Calculated properties

compound  space group  case  method  remark  result  observed
PtPdSi4  R-3m  -  DFT (PBE)  -  atomic volume 15.7 A^3/atom  -
HfPtSSe3  Pm  two-dimensional (2D) nanosheet, 1 layer  MACE-MPA-0+D3(BJ) (machine-learned potential)  -  cleavage energy 0.60 J m⁻²  -
CoNi3  P6_3/mmc  (0001) surface, 4.0 Å film  WC  -  near-Fermi-level density of states (DOS, window half-width ≈ 0.2 eV) 1.526 states/eV per atom; spin polarization near the Fermi level -75.42 %; highest spin magnetic moment among all atomic sites 1.835 μ_B  -
manganese phosphide  Pnma  (100) surface, 10.4 Å film  SevenNet-0 (machine-learned potential)  -  specific surface energy 1.90 J m⁻²  -
In2TeSe  R3m  -  r²SCAN+D3(BJ)  -  average electron effective mass 0.08 m₀  -
Al2Cu  Cmcm  neutral vacant Cu site (VCu), 36-atom cell  DFT (r2SCAN)  -  near-Fermi-level density of states (DOS, window half-width ≈ 0.4 eV) 0.321 states/eV per atom  -
Hf2PtCu  -  thin film exposing the (110) face, about 9 Å thick, with Zn for the outermost Cu  DFT (r2SCAN)  -  near-Fermi-level density of states (DOS, window half-width ≈ 0.2 eV) 0.885 states/eV per atom  -
TiMo5Co4Si6  Amm2  -  DFT (PBE)  -  average distance from Mo to its 15 nearest neighbors 2.864 Å  -
In4Te5S  Cm  neutral vacant Te site (VTe) (site 3 of 3), 30-atom cell  DFT (r2SCAN)  -  average outward displacement of the defect's nearest neighbors -0.475 Å; greatest distance moved by any host atom 0.629 Å  -
Zn5Se4Te  I-4m2  (100) surface, 8.1 Å film  HSEsol  -  ionization energy 5.92 eV  -
hexagonal Ge2Bi2Te5  P-3m1  neutral vacant Te site (VTe) (next to 6 Ge), 36-atom cell, from the pure elements  MACE-MPA-0 (machine-learned potential)  doubtful: it includes the strain energy of another functional's geometry  defect formation enthalpy ΔH_f 1.78 eV  -
WGeSi  -  thin film exposing the (100) face, about 8 Å thick, with Pt for the outermost Ge  DFT (PBEsol)  -  work function Φ 4.95 eV  -
Ag2In  R3m  (11-20) surface, 7.6 Å film  DFT (PBE)  -  specific surface energy 0.51 J m⁻²  -
WTi5C6  C2/m  (100) surface, 19.2 Å film  DFT-LDA  -  specific surface energy 2.04 J m⁻²  -
GdBi2O4I  P4/mmm  -  DFT (PBEsol)  -  a-axis length 3.918 Å; lattice parameter c 9.508 Å; crystallographic density D_x 8.718 g cm⁻³; average nearest-neighbor distance 2.430 Å; average distance from I to its 20 nearest neighbors 3.772 Å  a = 3.926, c = 9.578 Å (diffraction)
MoSTe  Cm  two-dimensional (2D) nanosheet, 1 layer  DFT-LDA  -  ionization energy 5.37 eV  -
wurtzite boron nitride  -  (11-20) surface, 6.4 Å film  WC  -  E_vac − E_CBM 2.96 eV  BN (cubic, F-43m): electron affinity -0.3 eV
W3Mo  R-3m  substitutional Cr on the Mo site (CrMo), under +1% of biaxial strain in the (0001) plane ({111} on the underlying cubic axes), 12.5% Cr  DFT (PBE)  doubtful  near-Fermi-level density of states (DOS, window half-width ≈ 0.4 eV) 0.549 states/eV per atom  -
wurtzite gallium(III) nitride  P6_3mc  neutral Ga on the N site (GaN), under +0.75% of biaxial strain in the (0001) plane, 36-atom cell  PW91  doubtful: the moment doesn't fit the electron count, so bands are partly filled on this k-mesh  M_tot per cell 1.894 μ_B; highest spin magnetic moment among all atomic sites 0.331 μ_B  -
InGa2Al2P5  Imm2  (100) surface, 7.8 Å film  DFT-LDA  -  specific surface energy 0.97 J m⁻²  -
GeCr2SiTe6  R3  two-dimensional (2D) nanosheet, 4 layers  vdW-DF2  -  highest spin magnetic moment among all atomic sites 3.297 μ_B  -
In8SeS5  P2/m  -  DFT (PBE)  doubtful: it includes the strain energy of another functional's geometry  mixing energy relative to In4Se3 and In4S3 in the Pnnm structure 0.448 meV atom⁻¹  -
beta′-molybdenum(VI) oxide  -  neutral vacant Mo site (VMo) (site 1 of 2), 32-atom cell, Mo-rich  AM05  doubtful: it includes the strain energy of another functional's geometry  defect formation enthalpy ΔH_f 10.31 eV  -
Hf4N3  I4/mmm  neutral vacant N site (VN) (site 1 of 2), 35-atom cell, Hf-rich  PET-OMat-S (machine-learned potential)  -  defect formation enthalpy ΔH_f -0.10 eV  -